We ran r2SCAN on Lu2Cu2O5 (Pna21) and found that its shear modulus is 59.0 GPa, its Young's modulus is 155 GPa, its Poisson ratio is 0.32, its density is 8.24 g/cm³, its hydrostatic bulk modulus is 139 GPa and its universal anisotropy index is 0.42.
We ran r2SCAN on LiLa3GeS7 (P63) and found that its shear modulus is 33.6 GPa, its Young's modulus is 85.8 GPa, its Poisson ratio is 0.28, its density is 4.37 g/cm³, its hydrostatic bulk modulus is 63.8 GPa and its universal anisotropy index is 0.14. In experiments on it, the density is 4.442 g/cm³ (hexagonal, X-ray density).
When marcasite-type RuAs2 (Pnnm) is calculated with r2SCAN, the shear modulus is 119 GPa, the Young's modulus is 288 GPa, the Poisson ratio is 0.21, the density is 8.24 g/cm³, the hydrostatic bulk modulus is 161 GPa and the universal anisotropy index is 0.47. As measured, it has a density of 8.364 g/cm³ (loellingite, 298 K).
When YScAu (Pnma) is calculated with r2SCAN, the shear modulus is 29.8 GPa, the Young's modulus is 79.6 GPa, the Poisson ratio is 0.34, the density is 7.70 g/cm³, the hydrostatic bulk modulus is 81.2 GPa and the universal anisotropy index is 1.3.
We ran r2SCAN on Ti3AuC2 MAX phase and found that its shear modulus is 93.3 GPa, its Young's modulus is 240 GPa, its Poisson ratio is 0.29, its density is 7.98 g/cm³, its hydrostatic bulk modulus is 189 GPa and its universal anisotropy index is 0.59.
We ran r2SCAN on LaNiCuZn (R3m) and found that its shear modulus is 27.4 GPa, its Young's modulus is 73.9 GPa, its Poisson ratio is 0.35, its density is 7.28 g/cm³, its hydrostatic bulk modulus is 81.3 GPa and its universal anisotropy index is 0.83.
We ran r2SCAN on TiTaMoIr (F-43m) and found that its shear modulus is 123 GPa, its Young's modulus is 317 GPa, its Poisson ratio is 0.29, its density is 13.7 g/cm³, its hydrostatic bulk modulus is 250 GPa and its universal anisotropy index is 0.31.
When La2ZnMoO6 (P-1) is calculated with r2SCAN+U, the shear modulus is 51.1 GPa, the Young's modulus is 138 GPa, the Poisson ratio is 0.35, the density is 6.92 g/cm³, the hydrostatic bulk modulus is 150 GPa and the universal anisotropy index is 0.59.
We ran r2SCAN on CoIrAl2 (Fm-3m) and found that its shear modulus is 100 GPa, its Young's modulus is 258 GPa, its Poisson ratio is 0.29, its density is 10 g/cm³, its hydrostatic bulk modulus is 203 GPa and its universal anisotropy index is 0.81.
We ran r2SCAN on Ti4RuAg (P4/mmm) and found that its shear modulus is 73.9 GPa, its Young's modulus is 189 GPa, its Poisson ratio is 0.28, its density is 6.84 g/cm³, its hydrostatic bulk modulus is 140 GPa and its universal anisotropy index is 0.44.
We ran r2SCAN on ScMoB2 (Amm2) and found that its shear modulus is 169 GPa, its Young's modulus is 398 GPa, its Poisson ratio is 0.18, its density is 5.91 g/cm³, its hydrostatic bulk modulus is 201 GPa and its universal anisotropy index is 0.33.
We ran r2SCAN on La3Ga2Ge2 (C2/m) and found that its shear modulus is 41.0 GPa, its Young's modulus is 102 GPa, its Poisson ratio is 0.25, its density is 6.41 g/cm³, its hydrostatic bulk modulus is 66.6 GPa and its universal anisotropy index is 0.81.
We ran r2SCAN on Sc6In2C (Fm-3m) and found that its shear modulus is 53.1 GPa, its Young's modulus is 129 GPa, its Poisson ratio is 0.22, its density is 4.53 g/cm³, its hydrostatic bulk modulus is 76.4 GPa and its universal anisotropy index is 0.47.
We ran r2SCAN on Sr2Al2Ge2P (C2/m) and found that its shear modulus is 26.9 GPa, its Young's modulus is 68.3 GPa, its Poisson ratio is 0.27, its density is 3.96 g/cm³, its hydrostatic bulk modulus is 47.3 GPa and its universal anisotropy index is 2.3.
When Sc3Mg2Zn2 (C2/m) is calculated with r2SCAN, the shear modulus is 37.3 GPa, the Young's modulus is 93.0 GPa, the Poisson ratio is 0.25, the density is 3.66 g/cm³, the hydrostatic bulk modulus is 61.2 GPa and the universal anisotropy index is 0.59.
When Ta4Nb5Ru (P4/mmm) is calculated with r2SCAN, the shear modulus is 55.9 GPa, the Young's modulus is 153 GPa, the Poisson ratio is 0.37, the density is 12.2 g/cm³, the hydrostatic bulk modulus is 201 GPa and the universal anisotropy index is 0.05.
We ran r2SCAN on Tb2HfS5 (Pnma) and found that its shear modulus is 50.5 GPa, its Young's modulus is 128 GPa, its Poisson ratio is 0.27, its density is 6.71 g/cm³, its hydrostatic bulk modulus is 92.2 GPa and its universal anisotropy index is 0.10.
We ran r2SCAN on perovskite CaTcO3 and found that its shear modulus is 91.4 GPa, its Young's modulus is 236 GPa, its Poisson ratio is 0.29, its density is 5.33 g/cm³, its hydrostatic bulk modulus is 190 GPa and its universal anisotropy index is 0.40.
When Bi2Te3 (C2/m) is calculated with r2SCAN+rVV10, the shear modulus is 13.3 GPa, the Young's modulus is 33.8 GPa, the Poisson ratio is 0.27, the density is 7.51 g/cm³, the hydrostatic bulk modulus is 23.1 GPa and the universal anisotropy index is 4.0. As measured, Bi2Te3 (R-3m) has a shear modulus of 18 GPa (polycrystal, 300 K, resonant ultrasound), a Young's modulus of 47 GPa (polycrystal, 300 K, resonant ultrasound) and a bulk modulus of 37.4 GPa (at room temperature). As measured, Bi2Te3 (tellurobismuthite, R-3m) has a density of 7.65 g/cm³.
When BaIr2Ga3 (Cmcm) is calculated with r2SCAN, the shear modulus is 51.6 GPa, the Young's modulus is 134 GPa, the Poisson ratio is 0.30, the density is 10.3 g/cm³, the hydrostatic bulk modulus is 111 GPa and the universal anisotropy index is 0.66.
When Cr2Pd9Cu (P4/mmm) is calculated with r2SCAN, the shear modulus is 56.3 GPa, the Young's modulus is 152 GPa, the Poisson ratio is 0.35, the density is 10.7 g/cm³, the hydrostatic bulk modulus is 171 GPa and the universal anisotropy index is 1.1.
When Li4CaB10O16(OH)4 (Pnc2) is calculated with r2SCAN, the shear modulus is 42.3 GPa, the Young's modulus is 105 GPa, the Poisson ratio is 0.24, the density is 2.44 g/cm³, the hydrostatic bulk modulus is 65.4 GPa and the universal anisotropy index is 1.0.
When ordered Ni3In0.5Al0.5 (P4/mmm) is calculated with r2SCAN, the shear modulus is 83.6 GPa, the Young's modulus is 218 GPa, the Poisson ratio is 0.30, the density is 8.69 g/cm³, the hydrostatic bulk modulus is 186 GPa and the universal anisotropy index is 1.3.
We ran r2SCAN on SrAu6Zn6 (Immm) and found that its shear modulus is 19.7 GPa, its Young's modulus is 55.7 GPa, its Poisson ratio is 0.41, its density is 12.4 g/cm³, its hydrostatic bulk modulus is 103 GPa and its universal anisotropy index is 3.0.
We ran r2SCAN on SrPd3In2 (P6/mmm) and found that its shear modulus is 45.1 GPa, its Young's modulus is 117 GPa, its Poisson ratio is 0.29, its density is 8.33 g/cm³, its hydrostatic bulk modulus is 90.4 GPa and its universal anisotropy index is 0.15.
When Hf4NbRu5 (P4/mmm) is calculated with r2SCAN, the shear modulus is 96.1 GPa, the Young's modulus is 251 GPa, the Poisson ratio is 0.31, the density is 13.1 g/cm³, the hydrostatic bulk modulus is 216 GPa and the universal anisotropy index is 0.14.
We ran r2SCAN+U on Ni5VO4(BO3)2 (Pmc21) and found that its shear modulus is 80.8 GPa, its Young's modulus is 212 GPa, its Poisson ratio is 0.31, its density is 5.22 g/cm³, its hydrostatic bulk modulus is 189 GPa and its universal anisotropy index is 0.81.
When AgGeF5 (C2/c) is calculated with r2SCAN, the shear modulus is 11.9 GPa, the Young's modulus is 32.3 GPa, the Poisson ratio is 0.36, the density is 4.40 g/cm³, the hydrostatic bulk modulus is 33.2 GPa and the universal anisotropy index is 4.6.
When fluorite-type SrCl2 (Fm-3m) is calculated with r2SCAN+rVV10, the shear modulus is 15.7 GPa, the Young's modulus is 41.7 GPa, the Poisson ratio is 0.33, the density is 3.14 g/cm³, the hydrostatic bulk modulus is 39.8 GPa and the universal anisotropy index is 1.3. In experiments on it, the shear modulus is 14.34 GPa (fluorite, single crystal, 300 K, isotropic Hill average from single-crystal elastic constants, ultrasonic pulse), the Poisson's ratio is 0.328 (fluorite, 300 K, Hill average from single-crystal constants, resonance), the density is 3.05 g/cm³ (cubic) and the bulk modulus is 37.88 GPa (fluorite, single crystal, 300 K, adiabatic, resonance).
We ran r2SCAN on NiPt (I4/mmm) and found that its shear modulus is 93.4 GPa, its Young's modulus is 248 GPa, its Poisson ratio is 0.33, its density is 16 g/cm³, its hydrostatic bulk modulus is 237 GPa and its universal anisotropy index is 0.42.
When HfTiCN (R3m) is calculated with r2SCAN, the shear modulus is 195 GPa, the Young's modulus is 470 GPa, the Poisson ratio is 0.20, the density is 9.55 g/cm³, the hydrostatic bulk modulus is 264 GPa and the universal anisotropy index is 0.00. When HfTiCN (alloy, Fm-3m) is measured, the Poisson's ratio is 0.21 (sound velocity).
When Sc2Co5InB2 (P4/mbm) is calculated with r2SCAN, the shear modulus is 105 GPa, the Young's modulus is 261 GPa, the Poisson ratio is 0.24, the density is 7.32 g/cm³, the hydrostatic bulk modulus is 170 GPa and the universal anisotropy index is 0.03.